{"compound": "ErCl3", "space_group": "#12", "method": "LDA", "atomic volume [A^3/atom]": 27.4}
{"compound": "SrMgSnSe4", "space_group": "#43", "method": "revPBE", "formation energy per atom [eV per atom]": -1.07}
{"compound": "LiBa4Ga5Se12", "space_group": "#114", "system": "cell and ions relaxed in r2SCAN+rVV10", "method": "LC-ωPBE", "computed energy band gap [eV]": 7.65}
{"compound": "Heusler Ni2MnSn", "space_group": "#225", "method": "HSE06", "μ_spin(Ni) [μ_B]": 0.29, "μ_spin(Mn) [μ_B]": 4.16}
{"compound": "tetragonal KO2", "space_group": "I4/mmm", "method": "vdW-DF2", "a [Å]": 3.932, "cell length c [Å]": 6.772, "observed": "a = 4.034, c = 6.699 Å (α)"}
{"compound": "MnB4", "space_group": "#14", "method": "PET-OMat, Reuss's bound at 300 K, on a structure that the potential relaxed and DFT didn't", "bulk elastic modulus [GPa]": 232, "observed": "bulk modulus 254 GPa (monoclinic, Peierls-distorted, synchrotron powder X-ray diffraction in diamond anvil cell)"}
{"compound": "L21 Pd2HfGa", "method": "revTPSS", "atomic volume [A^3/atom]": 15.9}
{"compound": "antifluorite Li2O", "system": "single point on the r2SCAN geometry", "method": "DD-r2SCANH", "computed minimum vertical gap between the valence and conduction bands [eV]": 9.36}
{"compound": "NaCl-type CeS", "method": "vdW-DF3-opt2", "a [Å]": 5.651, "observed": "a = 5.78 Å (NaCl type)"}
{"compound": "Bi2Hg3S2Cl8", "space_group": "#12", "system": "cell and ions relaxed in r2SCAN+rVV10", "method": "DD-RSH-CAM with spin-orbit coupling", "computed minimum vertical gap between the valence and conduction bands [eV]": 4.22, "observed": "band gap 3.26 eV (optical measurement)"}
{"compound": "CeB4", "space_group": "#127", "method": "PBE+D3", "formation energy per atom [eV per atom]": -0.64}
{"compound": "orthorhombic LiBH4", "method": "revPBE", "remark": "it relaxed far from the starting structure", "a [Å]": 8.609, "cell length b [Å]": 4.475, "cell length c [Å]": 6.081}
{"compound": "mullite-type PbAlO(BO3)", "method": "B3LYP", "bulk elastic modulus [GPa]": 76}
{"compound": "CrAs", "space_group": "#62", "method": "r2SCANh", "bulk elastic modulus [GPa]": 103}
{"compound": "YCd4O(BO3)3", "space_group": "#8", "method": "HSE06", "a [Å]": 7.929, "cell length b [Å]": 15.769, "cell length c [Å]": 3.494, "β [degrees]": 100.18}
{"compound": "Ba4B11O20F", "space_group": "Cmc21", "method": "r2SCANh", "atomic volume [A^3/atom]": 12.1, "observed": "volume 12.04 Å³/atom (296 K, diffraction)"}
{"compound": "aragonite CaCO3", "space_group": "Pnma", "method": "BLYP", "a [Å]": 5.906, "cell length b [Å]": 5.046, "cell length c [Å]": 8.088, "observed": "a = 7.15, b = 8.48, c = 4.13 Å (diffraction, on the paper's own axes)"}
{"compound": "chalcopyrite CuGaSe2", "space_group": "#122", "method": "vdW-DF3-opt2", "elastic constant C33 [GPa]": 87.2, "elastic constant C44 [GPa]": 38.4, "elastic constant C66 [GPa]": 39.0}
{"compound": "LaSbS2Br2", "space_group": "#14", "method": "r2SCAN+D4", "atomic volume [A^3/atom]": 28.6, "observed": "volume 28.48 Å³/atom (diffraction)"}
{"compound": "orthorhombic CaSnO3", "method": "vdW-DF3-opt2", "bulk elastic modulus [GPa]": 153, "observed": "bulk modulus 163 GPa (high-pressure diffraction)"}
{"compound": "cubic In2O3", "method": "PET-MAD, Reuss's bound at 300 K, on a structure that the potential relaxed and DFT didn't", "bulk elastic modulus [GPa]": 157, "observed": "bulk modulus 178.9 GPa (cubic)"}
{"compound": "Ga2SnGeS6", "space_group": "#43", "method": "MS2", "atomic volume [A^3/atom]": 24.3, "observed": "volume 23.79 Å³/atom (298 K, diffraction)"}
{"compound": "corundum-type Co4Nb2O9", "method": "LDA", "μ_spin(Co) [μ_B]": 1.45, "observed": "ordered moment 2.52 μB (for Co, the larger of two Co sites' moments, at 5 K, by neutron diffraction, on a powder)"}
{"compound": "TlBiS2", "space_group": "#166", "system": "cell and ions relaxed in r2SCAN+rVV10", "method": "GLLB-SC", "computed energy band gap [eV]": 1.14, "observed": "band gap 0.4 eV"}